rev-vdW-DF2 run on hexagonal rhenium ditelluride [P63/mmc, No. 194] finished: volume = 26.1 Å³ per atom
MACE-MPA-0 (machine-learned potential) run on cubic lead chloride [Fm-3m, No. 225], -3% [110] uniaxial strain finished: volume = 29.2 Å³ per atom [lab value: unstrained PbCl2 (Pnma): volume 25.91 Å³/atom (diffraction)]